Calculated properties

With PBE, we obtain for ZrAs2 (space group Pnma, no. 62) a unit-cell parameter a of 6.855 angstrom, a unit cell dimension b of 3.718 angstrom, a c-axis lattice parameter of 9.126 angstrom, a density of 6.885 g/cm3, an avg. NN distance rNN of 2.742 angstrom and a distance from arsenic to the closest atom in its first coordination shell of 2.603 angstrom. Experimentally, it has a = 6.802, b = 3.689, c = 9.031 Å (orthorhombic Pnma, Pnma setting, powder X-ray diffraction, on the paper's own axes). Calculations on Lu5Cr2In4 (space group Pbam) with PBE yield a unit-cell parameter a of 8.010 angstrom, a unit cell dimension b of 18.28 angstrom and a c-axis lattice parameter of 3.551 angstrom. Calculations on MgIr2Al (space group Fm-3m, no. 225) (in the MgIr2Si lattice) with PBEsol yield a lowest zone-centre optic mode frequency (negative when imaginary) of 163.1 1/cm. With WC, we obtain for PbCdO2 (space group P4/nmm, no. 129) (remark: doubtful) a hole effective mass (harmonic mean over directions) of 0.953 m0. With PET-OMat-S (machine-learned potential), we obtain for BiFeTa2O8 (space group Cm, no. 8) a lowest zone-centre optic mode frequency (negative when imaginary) of 53.28 1/cm. Calculations on CdSnHg2S4 (space group Pmmm, no. 47) with r2SCAN+rVV10 yield a near-Fermi-level density of states (DOS, window half-width ≈ 0.2 eV) of 0.172 states/eV per atom. With HSE06, we obtain for VSnTe4 (space group P3m1, no. 156) (spins antiparallel between neighbouring (10-10) planes) a magnetic moment per atom of 0.0 μ_B/atom. Calculations on YTaO4 (space group P21, no. 4) (biaxially strained by +1% in the (001) plane) with PET-OMat-S+D3(BJ) (machine-learned potential) yield a mean atomic volume of 12 Å3/atom. Measurements on unstrained YTaO4 (P2/c) find a volume of 12.22 Å³/atom (diffraction). Calculations on InAlO3 (space group R3m, no. 160) with r2SCAN+rVV10 yield a mean atomic volume of 11 Å3/atom. Calculations on tetragonal PbTiO3 (space group P4mm, no. 99) with PBE (remark: doubtful: it relaxed to a cell whose proportions differ from the given one's by over 8%) yield a mean atomic volume of 14 Å3/atom. As measured, PbTiO3 (P4mm) has a volume of 12.68 Å³/atom (298 K, diffraction). With PBEsol, we obtain for Se (space group Pmma, no. 51) ((010) in-plane biaxial strain of +1.5%, no out-of-plane cell relaxation) an avg. NN distance rNN of 2.647 angstrom, a distance from selenium to the closest atom in its first coordination shell of 2.647 angstrom and a largest Se–ligand distance in the first coordination shell of 3.100 angstrom. With LDA, we obtain for Li2HfO3 (space group C2/m, no. 12) an effective mass of electrons of 0.84 m0. With PBEsol, we obtain for MnFe3Pt2Pd2 (space group Pmmm, no. 47) (uniaxial strain ε = -1.2% along [100]) a largest Mn–ligand distance in the first coordination shell of 2.703 angstrom. Calculations on Ru5CuAl6 (space group Cmmm, no. 65) with PET-OMAD-S (machine-learned potential) yield a mean atomic volume of 13 Å3/atom. With r²SCAN, we obtain for ordered Si0.5Ge0.5 (space group Ama2, no. 40) (uniaxial strain ε = +1.6% along [100]) a mean atomic volume of 22 Å3/atom. With PBE, we obtain for a nanosheet of ordered NbS0.5Se1.5 (remark: doubtful) an electron work function of 5.7 eV. With optB88-vdW, we obtain for SrO2 (space group I4/mmm) (on the lattice of BaO2) an effective mass of electrons of 0.92 m0. Calculations on a nanosheet of BSb with WC yield an electron affinity (EA) of 4.1 eV. With CHGNet 0.3.0 (machine-learned potential), we obtain for HfNiSi2 (space group Pmn21, no. 31) (biaxially strained by +1.5% in the (001) plane) a mean atomic volume of 14 Å3/atom. With PET-OMat-S (machine-learned potential), we obtain for Ti3Se4 (space group C2/m, no. 12) a mean atomic volume of 20 Å3/atom. With PET-OMat-S (machine-learned potential), we obtain for W3MoN4 (space group P3m1) a mean atomic volume of 12 Å3/atom. Calculations on wurtzite InP (uniaxial strain ε = +1% along [0001]) with r²SCAN yield a unit-cell parameter a of 4.160 angstrom, a c-axis lattice parameter of 6.913 angstrom, a density of 4.672 g/cm3, an avg. NN distance rNN of 2.558 angstrom, a distance from indium to the closest atom in its first coordination shell of 2.558 angstrom and a largest In–ligand distance in the first coordination shell of 2.576 angstrom. Measurements on InP (P63mc) find a = 4.142, c = 6.801 Å (nanostructure, X-ray diffraction). Measurements on unstrained InP (F-43m) find a density of 4.787 g/cm³ (300 K). With rSCAN, we obtain for rutile ZnF2 (remark: doubtful: it includes the strain energy of another functional's geometry) a formation energy from the elements of -2.6 eV per atom. Experiment gives it a formation enthalpy of -176 kcal/mol (rutile). Calculations on Co (space group Fm-3m, no. 225) with r²SCAN yield a near-Fermi-level density of states (DOS, window half-width ≈ 0.2 eV) of 0.648 states/eV per atom, a Fermi velocity averaged over the Fermi surface of 5.377 10⁵ m/s, a spin polarization near EF of -61.18 %, a Hill-averaged shear modulus GH of 108.7 GPa, an E_VRH of 278.5 GPa and an elastic stiffness coefficient c11 of 287.9 GPa. In the lab, it shows a Young's modulus of 199.7 GPa (β (fcc), 298 K) and a C11 of 225 GPa (298 K). In the lab, Co (ε, hcp, P63/mmc) shows a shear modulus of 77.3 GPa.